Computed values

We ran HSE06@PBE on Y2HfGeO7 in Cm and found that its theoretical Eg is 6.1 eV.

When the (11-20) surface of Zn2SeS in P3m1 (9.7 Å film) is calculated with PBE0+D3(BJ)-ATM, the theoretical Eg is 4.0 eV.

We ran HSE06@PBE on a (10-10)-oriented slab of GaAs (about 10 Å thick, with P for the outermost As) and found that its theoretical Eg is 1.8 eV.

When the (100) surface plane of LiFeAs in P4/nmm (3.8 Å film) is calculated with PBE, the theoretical Eg is 0.0 eV.

We ran HSE06@PBE on ordered InTe0.5Se0.25S0.25 in Cm and found that its theoretical Eg is 0.6 eV.

When perovskite CaRuO3 is calculated with HSE06, the theoretical Eg is 0.0 eV. Experimentally, it has a band gap of 0 eV (a metal, no gap).

When the (010) surface of CaZrS3 in Pnma (5.5 Å film) is calculated with PBEsol, the theoretical Eg is 1.7 eV.

We ran r2SCAN+rVV10 on the (100) surface plane of rutile OsO2 (11.2 Å film) and found that its theoretical Eg is 0.0 eV.

When ZrPtS2Se2 in Pm is calculated with LDA, the theoretical Eg is 0.4 eV.

We ran HSE06@PBE on Al3BN4 in P-6m2 and found that its theoretical Eg is 3.3 eV.

We ran HSE06@PBE on a sheet of SnO in Pmn21 (2 layers) and found that its theoretical Eg is 2.8 eV. As measured, SnO (P4/nmm) has an optical gap of 4.2 eV (nanostructure, 1 layer, electron energy-loss onset).

When ordered PtS0.25Se1.75 in Pm is calculated with vdW-DF-cx, the theoretical Eg is 0.0 eV.

When wurtzite AlN is calculated with HSE06@PBE, the theoretical Eg is 5.4 eV. When it is measured, the band gap is 6.2 eV (wurtzite, 298 K).

We ran HSE06@PBE on ordered AlGaMg0.5Zn0.5O4 in Imm2 and found that its theoretical Eg is 5.4 eV.

We ran r2SCAN on WMo2S6 in Cm and found that its theoretical Eg is 0.9 eV.

We ran PW91 on the (001) surface plane of rock-salt ZrN (18.2 Å film) and found that its theoretical Eg is 0.0 eV. As measured, bulk ZrN (Fm-3m) has a band gap of 0 eV (a metal, no gap).

We ran PBE on IrRh in Pmmm and found that its theoretical Eg is 0.0 eV.

When Sr2TiNbO6 in P4/mmm is calculated with WC, the theoretical Eg is 0.0 eV.

We ran PBE on Hf2ZrWO8 in P-4m2 and found that its theoretical Eg is 0.0 eV.

When Mg4ZnCdO6 in C2/m is calculated with HSE06@PBE, the theoretical Eg is 3.9 eV.

We ran r2SCAN on a nanosheet of 1T-TaSe2 in P-3m1 (2 layers) and found that its theoretical Eg is 0.0 eV. In the lab, bulk TaSe2 (P63/mmc) shows a band gap of 0 eV (a metal, no gap).

We ran r2SCAN on chalcopyrite AgAlSe2 in I-42d and found that its theoretical Eg is 1.7 eV. Measurements on it find a band gap of 2.55 eV (chalcopyrite).

When the (100) surface of SnSi3 in Pmn21 (6.0 Å film, hydrogen-capped) is calculated with WC, the theoretical Eg is 1.4 eV.

When the (100) surface plane of YNbO4 in P21 (5.1 Å film) is calculated with HSE03, the theoretical Eg is 3.9 eV. Measurements on bulk YNbO4 (C2/c) find a band gap of 4.1 eV.

We ran HSE06@PBE on the (010) surface plane of Ga2AlAs3 in Imm2 (6.1 Å film) and found that its theoretical Eg is 1.0 eV.

When the (11-20) surface plane of AlBN2 in R3m (7.1 Å film) is calculated with PBEsol+D3(BJ), the theoretical Eg is 2.0 eV.

When the (11-20) surface plane of ordered Sn0.5Ge0.25Si0.25 in R3m (8.6 Å film, hydrogen-capped) is calculated with r2SCAN+D3(BJ), the theoretical Eg is 1.2 eV.

We ran PBE on the (010) surface plane of WMoC in P21212 (7.8 Å film) and found that its theoretical Eg is 0.0 eV.

When the (001) surface plane of Si-III (13.3 Å film, hydrogen-capped) is calculated with r2SCAN, the theoretical Eg is 0.3 eV. Experimentally, bulk Si (Ia-3) has a band gap of 0.03 eV (far-infrared transmission).

We ran RPBE on the (11-20) surface of GaAlB2N4 in P3m1 (7.2 Å film) and found that its theoretical Eg is 2.1 eV.

We ran r2SCAN on the (010) surface of TiNb2N3 in Cmcm (22.9 Å film) and found that its theoretical Eg is 0.0 eV.

We ran PBEsol on the (10-11) surface plane of ScInO3 in R-3 (13.2 Å film) and found that its theoretical Eg is 2.4 eV.